formula	symmetry	case	method	result	lab value
B2 cobalt aluminide	Pm-3m, no. 221	-	RPBE	stiffness matrix element C44 138.6 GPa; Poisson's ratio (Voigt–Reuss–Hill average) 0.240; speed of sound (longitudinal, polycrystalline) 7.136 km s⁻¹; transverse sound velocity vt of the polycrystalline aggregate 4.173 km s⁻¹; elastic Debye temperature θD 604.1 K	Debye temperature = 630 K (calorimetric, adiabatic low-temperature calorimetry)
Ru₃Co₂Ni	P-3m1, no. 164	-	optB86b-vdW	electronic density of states near the Fermi level (within about 0.2 eV) 1.346 states/eV per atom; spin polarization ratio near the Fermi energy -3.67 %; largest atomic spin magnetic moment 0.890 μB	-
Ge₅Si₃	Cm, no. 8	uniaxial strain ε = +3% along [100]	GFN1-xTB (tight binding)	strain energy per atom 7.101 meV/atom; uniaxial tensile stress (negative in compression) 3.195 GPa	-
CSiO₄	Imm2, no. 44	-	PBEsol	volume per atom 12.4 Å3/atom	-